DFT results

crystal & space group & theory & remark & result & experiment \\
\hline
Mn$_2$Ti Laves phase & - & optB86b-vdW & - & a-axis lattice constant 4.693 Å; c 7.763 Å & a = 4.825, c = 7.917 Å (C14) \\
K2Cd(CN)4 & Fd-3m & BLYP & - & a-axis lattice constant 13.211 Å & a = 12.87 Å (H1_1 (spinel type), diffraction) \\
BaFeSi4O10 & P4/ncc & optB86b-vdW & - & C$_{33}$ 93.0 GPa; C$_{44}$ 19.2 GPa; C$_{66}$ 41.0 GPa & - \\
chalcopyrite GaCuS$_2$ & - & r²SCAN & - & energy required to separate the solid into free neutral atoms 3.87 eV atom⁻¹ & - \\
fcc Pd & - & HSE06+D3 & - & a-axis lattice constant 3.846 Å & a = 3.891 Å \\
antifluorite Li$_2$Se & - & r2SCANh & - & a-axis lattice constant 5.985 Å & a = 6.01 Å (cF12) \\
roquesite (InCuS$_2$) & - & r2SCAN+D4 & - & longitudinal elastic wave velocity 4.83 km s⁻¹; shear wave velocity 2.37 km s⁻¹; T$_{Debye}$ 284 K & Debye temperature = 273 K (chalcopyrite, low-temperature limit, T to 0 K) \\
orthorhombic FeLiPO$_4$ & Pnma & vdW-DF2 & in its own antiferromagnetic order & magnetic moment 0.00 μB per atom & saturation moment per atom = 0.6286 μB (orthorhombic olivine, single crystal, in a saturating field, 5 K, pulsed-field magnetization) \\
HoIr2 & Fd-3m & vdW-DF-cx & - & atomic volume 17.4 Å^3/atom & volume = 17.51 Å³/atom (diffraction) \\
M'-YTaO4 & P2/c & HSE06, corrected for spin-orbit coupling & - & theoretical smallest direct gap 6.14 eV & YTaO4 (C2/c): optical gap = 5.0 eV (single crystal, absorption edge from Tauc plots of polarized transmittance) \\
TmPt3 & Pm-3m & revTPSS & - & a-axis lattice constant 4.032 Å & a = 4.042 Å (ordered Cu3Au type) \\
cubic Laves phase Al$_2$La & Fd-3m & SCAN & - & B$_0$ 70 GPa & bulk modulus = 69 GPa \\
tetragonal CuSr$_2$O$_2$Br$_2$ & I4/mmm & r2SCAN, with HSE06's ε∞ & - & ε(0) 8.2 & - \\
YNiSi3 & Cmmm & r²SCAN & - & a-axis lattice constant 3.924 Å; b lattice parameter 20.924 Å; c 3.956 Å & a = 3.93, b = 21.021, c = 3.96 Å (single crystal, single-crystal X-ray diffraction, on the paper's own axes) \\
1T-TiSe$_2$ & - & HSEsol & - & shear modulus (isotropic average) 23.1 GPa; isotropic Young's modulus 55.4 GPa; ν (polycrystalline) 0.200; C$_{11}$ 119 GPa; C$_{12}$ 24.9 GPa; C$_{13}$ 7.5 GPa & C11 = 120 GPa (trigonal, single crystal, inelastic neutron scattering), C12 = 42 GPa (trigonal, single crystal, inelastic neutron scattering) \\
brannerite-type V$_2$MgO$_6$ & C2/m & GGA-PBEsol & - & atomic volume 11.0 Å^3/atom & volume = 11.28 Å³/atom (diffraction) \\
mullite-type Fe$_4$Bi$_2$O$_9$ & - & PBE+U & - & a-axis lattice constant 8.120 Å; b lattice parameter 8.609 Å; c 6.117 Å & a = 7.975, b = 8.441, c = 6.004 Å (orthorhombic Pbam, 200 K, neutron powder diffraction, on the paper's own axes) \\
CsCl-type TlBr & Pm-3m & r2SCANh & - & E$_f$ -0.99 eV atom⁻¹ & formation enthalpy = -41.5 kcal/mol (298 K) \\
Nb2AlC MAX phase & P63/mmc & revTPSS & - & C$_{33}$ 309 GPa; C$_{44}$ 150 GPa; C$_{66}$ 115 GPa & - \\
orthorhombic Fe$_2$CoO$_4$ & Imma & rev-vdW-DF2 & - & shear modulus (isotropic average) 58.2 GPa; isotropic Young's modulus 157 GPa; ν (polycrystalline) 0.352 & Fe2CoO4 (Fd-3m): Poisson's ratio = 0.307 (polycrystal, 95% dense, ultrasonic longitudinal and transverse speeds) \\
B2 CoHf & - & LAK & - & magnetic moment 0.48 μB per atom & - \\
monoclinic CdP$_4$ & P2$_1$/c & HSE06+D3 & - & theoretical smallest direct gap 1.00 eV & band gap = 0.91 eV \\
double perovskite NbAlCa$_2$O$_6$ & - & DFT-LDA & - & ion-clamped dielectric constant 4.62 & - \\
cubic Ba$_6$Ge$_{25}$ & P4$_1$32 & HSEsol & - & a-axis lattice constant 14.468 Å & a = 14.563 Å (298 K, XRD) \\